First-principles data

hexagonal Hf₅Si₃ (P6₃/mcm) by PBEsol with spin–orbit coupling -> electron-phonon coupling parameter λep 0.27, share of the total EPC constant due to the three lowest-frequency phonon branches 9 %, critical temperature for superconductivity 0.00 K, superconducting Tc from anisotropic theory 0.00 K, electronic heat capacity coefficient renormalised by electron-phonon coupling 9.3 mJ/(K² mol of formula units), spin-summed density of states at the Fermi energy 0.39 per eV per atom
orthorhombic HfZnGaAl (Pmmm) by PBEsol with spin–orbit coupling -> electron-phonon coupling parameter λep 0.21, share of the total EPC constant due to the three lowest-frequency phonon branches 31 %, critical temperature for superconductivity 0.00 K, superconducting Tc from anisotropic theory 0.00 K, electronic heat capacity coefficient renormalised by electron-phonon coupling 2.8 mJ/(K² mol of formula units), spin-summed density of states at the Fermi energy 0.24 per eV per atom
tetragonal NbGa₂Al (I4̄m2) by r²SCAN -> electron-phonon coupling parameter λep 0.08, share of the total EPC constant due to the three lowest-frequency phonon branches 19 %, critical temperature for superconductivity 0.00 K, superconducting Tc from anisotropic theory 0.00 K, electronic heat capacity coefficient renormalised by electron-phonon coupling 1.3 mJ/(K² mol of formula units), spin-summed density of states at the Fermi energy 0.13 per eV per atom
C36 NbZn₂ (P6₃/mmc) by r²SCAN -> electron-phonon coupling parameter λep 0.20, share of the total EPC constant due to the three lowest-frequency phonon branches 4 %, critical temperature for superconductivity 0.00 K, superconducting Tc from anisotropic theory 0.00 K, electronic heat capacity coefficient renormalised by electron-phonon coupling 2.2 mJ/(K² mol of formula units), spin-summed density of states at the Fermi energy 0.26 per eV per atom
hexagonal Sc₃Mg₃PdPt₂ (P6̄2m) by PBEsol with spin–orbit coupling -> electron-phonon coupling parameter λep 0.76, share of the total EPC constant due to the three lowest-frequency phonon branches 41 %, critical temperature for superconductivity 2.6 K, superconducting Tc from anisotropic theory 2.8 K, critical temperature Tc estimated with McMillan's equation 3.1 K, Allen–Dynes Tc 3.2 K
tetragonal UFe₄Al₈ (I4/mmm) by PBEsol -> electron-phonon coupling strength in the minority spin channel 0.25, electron–phonon transport coupling constant λtr for minority-spin carriers 0.24
tetragonal LaNi₂GeAs (P4/nmm) by r²SCAN -> electron-phonon coupling parameter λep 0.44, share of the total EPC constant due to the three lowest-frequency phonon branches 38 %, critical temperature for superconductivity 0.47 K, superconducting Tc from anisotropic theory 1.1 K, critical temperature Tc estimated with McMillan's equation 0.55 K, Allen–Dynes Tc 0.56 K
hcp rhenium by r²SCAN -> electron-phonon coupling parameter λep 0.83, share of the total EPC constant due to the three lowest-frequency phonon branches 62 %, critical temperature for superconductivity 6.2 K, superconducting Tc from anisotropic theory 6.9 K, critical temperature Tc estimated with McMillan's equation 6.5 K, Allen–Dynes Tc 6.7 K [experiment: electron–phonon coupling constant = 0.46 (by McMillan's formula, McMillan formula from Tc and Debye temperature), superconducting temperature = 1.698 K (hcp)]
tetragonal ZrRh₄Zn₂Al (P4/mmm) by r²SCAN -> electron-phonon coupling parameter λep 0.12, share of the total EPC constant due to the three lowest-frequency phonon branches 29 %, critical temperature for superconductivity 0.00 K, superconducting Tc from anisotropic theory 0.00 K, electronic heat capacity coefficient renormalised by electron-phonon coupling 5.3 mJ/(K² mol of formula units), spin-summed density of states at the Fermi energy 0.25 per eV per atom
hexagonal LaPdAu₄ (P6̄m2) by PBEsol with spin–orbit coupling -> electron-phonon coupling parameter λep 0.40, share of the total EPC constant due to the three lowest-frequency phonon branches 44 %, critical temperature for superconductivity 0.12 K, superconducting Tc from anisotropic theory 0.14 K, critical temperature Tc estimated with McMillan's equation 0.13 K, Allen–Dynes Tc 0.14 K
tetragonal La₆Sn₃O₂ (I4/mmm) by r²SCAN -> electron-phonon coupling parameter λep 0.39, share of the total EPC constant due to the three lowest-frequency phonon branches 11 %, critical temperature for superconductivity 0.19 K, superconducting Tc from anisotropic theory 0.27 K, critical temperature Tc estimated with McMillan's equation 0.22 K, Allen–Dynes Tc 0.22 K
monoclinic Ni₃Sn₄ (C2/m) by PBEsol with spin–orbit coupling -> electron-phonon coupling parameter λep 0.25, share of the total EPC constant due to the three lowest-frequency phonon branches 21 %, critical temperature for superconductivity 0.00 K, superconducting Tc from anisotropic theory 0.00 K, electronic heat capacity coefficient renormalised by electron-phonon coupling 7.9 mJ/(K² mol of formula units), spin-summed density of states at the Fermi energy 0.38 per eV per atom
Co (P4132) by PBEsol -> electron-phonon coupling strength in the minority spin channel 0.61, electron–phonon transport coupling constant λtr for minority-spin carriers 0.64
SmGaSb2 (C2221) by r²SCAN -> electron-phonon coupling parameter λep 0.28, share of the total EPC constant due to the three lowest-frequency phonon branches 19 %, superconducting transition temperature neglecting 4f magnetic moments 0.00 K, superconducting critical temperature Tc in anisotropic theory with 4f magnetism ignored 0.00 K, electronic heat capacity coefficient renormalised by electron-phonon coupling 2.3 mJ/(K² mol of formula units), spin-summed density of states at the Fermi energy 0.19 per eV per atom
orthorhombic CoNi₂ (Immm) by PBEsol -> electron-phonon coupling strength in the minority spin channel 0.29, electron–phonon transport coupling constant λtr for minority-spin carriers 0.34
tetragonal Mg₃Rh₄Si (I4/mmm) by r²SCAN -> electron-phonon coupling parameter λep 0.15, share of the total EPC constant due to the three lowest-frequency phonon branches 31 %, critical temperature for superconductivity 0.00 K, superconducting Tc from anisotropic theory 0.00 K, electronic heat capacity coefficient renormalised by electron-phonon coupling 6.9 mJ/(K² mol of formula units), spin-summed density of states at the Fermi energy 0.32 per eV per atom
La5AsTe4 (I4/mmm) by PBEsol with spin–orbit coupling -> electron-phonon coupling parameter λep 0.32, share of the total EPC constant due to the three lowest-frequency phonon branches 14 %, critical temperature for superconductivity 0.00 K, superconducting Tc from anisotropic theory 0.00 K, electronic heat capacity coefficient renormalised by electron-phonon coupling 18 mJ/(K² mol of formula units), spin-summed density of states at the Fermi energy 0.59 per eV per atom
FeB-type manganese monoboride by PBEsol -> electron-phonon coupling strength in the minority spin channel 0.30, electron–phonon transport coupling constant λtr for minority-spin carriers 0.31
monoclinic Sc₅GeS₅ (C2/m) by r²SCAN -> electron-phonon coupling parameter λep 0.18, share of the total EPC constant due to the three lowest-frequency phonon branches 7 %, critical temperature for superconductivity 0.00 K, superconducting Tc from anisotropic theory 0.00 K, electronic heat capacity coefficient renormalised by electron-phonon coupling 6.5 mJ/(K² mol of formula units), spin-summed density of states at the Fermi energy 0.21 per eV per atom
orthorhombic Y₂ScRuGa₃Ge₂ (Amm2) by r²SCAN -> electron-phonon coupling parameter λep 0.23, share of the total EPC constant due to the three lowest-frequency phonon branches 17 %, critical temperature for superconductivity 0.00 K, superconducting Tc from anisotropic theory 0.00 K, electronic heat capacity coefficient renormalised by electron-phonon coupling 6.4 mJ/(K² mol of formula units), spin-summed density of states at the Fermi energy 0.25 per eV per atom
BaPt (P63/mmc) by r²SCAN -> electron-phonon coupling parameter λep 0.13, share of the total EPC constant due to the three lowest-frequency phonon branches 44 %, critical temperature for superconductivity 0.00 K, superconducting Tc from anisotropic theory 0.00 K, electronic heat capacity coefficient renormalised by electron-phonon coupling 1.2 mJ/(K² mol of formula units), spin-summed density of states at the Fermi energy 0.23 per eV per atom
C15 ZrZn₂ by PBEsol -> electron-phonon coupling strength in the minority spin channel 0.83, electron–phonon transport coupling constant λtr for minority-spin carriers 0.87
VWMo6 (P4/mmm) by r²SCAN -> electron-phonon coupling parameter λep 0.31, share of the total EPC constant due to the three lowest-frequency phonon branches 12 %, critical temperature for superconductivity 0.00 K, superconducting Tc from anisotropic theory 0.00 K, electronic heat capacity coefficient renormalised by electron-phonon coupling 12 mJ/(K² mol of formula units), spin-summed density of states at the Fermi energy 0.49 per eV per atom
GdRu2B2 (Fddd) by PBEsol -> electron-phonon coupling strength in the minority spin channel 0.31, electron–phonon transport coupling constant λtr for minority-spin carriers 0.35